{"formula": "rock-salt SnTe", "sg": "Fm-3m", "expt.": "zone-centre TO phonon 3.2 meV (rock salt, 4 K)", "xc": "PBEsol", "remark": "without LO-TO splitting", "highest phonon wavenumber at q = 0 (without LO–TO splitting) [1/cm]": 33}
{"formula": "alpha-tin selenide", "sg": "Pnma", "expt.": "hole mass 0.2 m_e (orthorhombic Pnma (layered, black-phosphorus-like), Shubnikov-de Haas oscillations)", "xc": "LDA (VWN)", "remark": "doubtful: the k-points may have missed a band edge, or a crossing of bands", "hole effective mass (harmonic mean over directions) [m_0]": 0.262}
{"formula": "Ni2Pd2GeSi", "sg": "P-6", "xc": "PBE", "calculated VBM–CBM gap [eV]": 0.00}
{"formula": "Ge4SSe2Te", "sg": "Pmmm", "xc": "PET-OMat-S (machine-learned potential)", "lowest zone-center optical phonon frequency (negative if imaginary) [1/cm]": -134.9}
{"formula": "TiZrCa2O6", "sg": "P4mm", "xc": "rigid-ion Morse (force field)", "remark": "doubtful: it relaxed to a cell whose proportions differ from the given one's by over 8%", "cell volume per atom [Å^3/atom]": 12.8}
{"formula": "Sn3S4Se2", "case": "sheet, +1.5% uniaxial strain in its plane, at right angles to a shortest lattice vector, other dimensions held", "xc": "PBEsol", "ionization potential (IP) [eV]": 6.17}
{"formula": "fluorite-type SiO2", "sg": "Fm-3m", "expt.": "SiO2 (P3221): volume 12.55 Å³/atom (diffraction)", "xc": "PBE+D3", "cell volume per atom [Å^3/atom]": 8.1}
{"formula": "AgAu2Ge", "sg": "Amm2", "case": "constrained to the Au2AgSn lattice", "xc": "PBEsol", "DOS within ~0.2 eV of EF [states/eV per atom]": 0.370}